- In$_{2}$AlN$_{3}$ (Pm): HISS average volume per atom 13 Å³ per atom
- Pb$_{3}$MgSe$_{2}$Te$_{2}$ (R3m): GFN1-xTB (tight binding) average volume per atom 26 Å³ per atom
- In$_{4}$GaN$_{4}$Sb (R3m): DFT-r2SCAN average volume per atom 18 Å³ per atom
- AuAlS$_{2}$ (P2/c), uniaxially strained by +2.25% along [001]: WC average volume per atom 19 Å³ per atom
- LiNi$_{2}$Sb (Fm-3m): DFT-HSE06 average volume per atom 13 Å³ per atom
- ZrNI (P4/nmm): rVV10 average volume per atom 23 Å³ per atom
- Mn$_{2}$AlB$_{2}$ MAB phase, uniaxially strained by -2% along [100]: DFT-HSE06 average volume per atom 9 Å³ per atom [lab value: unstrained Mn2AlB2 (Cmmm): volume = 9.35 Å³/atom (diffraction)]
- GaGeS (C2/m): DFT (LDA) average volume per atom 22 Å³ per atom
- MgZrTeO6 (P312), +3% biaxial strain in the (11-20) plane: PET-MAD-S 1.6+D3(BJ) (machine-learned potential) average volume per atom 12 Å³ per atom
- BaSrIn$_{2}$N$_{2}$ (Imma): SCAN+rVV10 average volume per atom 22 Å³ per atom
- TiZn5Sb (P4/mmm): LAK average volume per atom 18 Å³ per atom
- orthorhombic tridymite (SiO$_{2}$) (C222$_{1}$), +0.5% equibiaxial strain in (001): DFT-HSE06 average volume per atom 16 Å³ per atom [lab value: unstrained SiO2 (C2221): volume = 15.08 Å³/atom (diffraction)]
- tetradymite-type Bi$_{2}$Se$_{2}$Te, at a pressure of 1.5 GPa: r²SCAN+rVV10 average volume per atom 30 Å³ per atom [lab value: Bi2Se2Te (R-3m) at ambient pressure: volume = 29.43 Å³/atom (diffraction)]
- In$_{2}$Ga$_{4}$AsP$_{3}$Bi$_{2}$ (C2): DFT-r2SCAN average volume per atom 26 Å³ per atom
- Ti$_{2}$MoCu (P4/mmm): SevenNet-0 (machine-learned potential) average volume per atom 15 Å³ per atom
- SrIn3 (R-3m): vdW-DF-cx (remark: doubtful: it relaxed to a cell whose proportions differ from the given one's by over 8%) average volume per atom 30 Å³ per atom
- SnSi2 (I41/amd), -2.25% biaxial strain in the (001) plane: GFN1-xTB (tight binding) average volume per atom 24 Å³ per atom
- Au$_{4}$Mg$_{3}$In$_{5}$ (P-43m): OFR2 average volume per atom 22 Å³ per atom
- CuZnInSe$_{3}$ (Cm): DFT-PBEsol average volume per atom 23 Å³ per atom
- Zr$_{2}$TiNbGe$_{2}$ (P-4m2): MACE-MPA-0 (machine-learned potential) average volume per atom 18 Å³ per atom
- SnGeSi (Imm2): DFT-r2SCAN average volume per atom 21 Å³ per atom
- AgBi$_{3}$Se$_{6}$ (P-1): PBEsol+D3(BJ) (remark: doubtful: it relaxed to a cell whose proportions differ from the given one's by over 8%) average volume per atom 25 Å³ per atom
- LiIO3 (P63), at 10 GPa: AM05 average volume per atom 11 Å³ per atom [lab value: LiIO3 (P63) at ambient pressure: volume = 13.44 Å³/atom (diffraction)]
- TaNbSSe$_{3}$ (P3m1): HSE06+D3(BJ) average volume per atom 20 Å³ per atom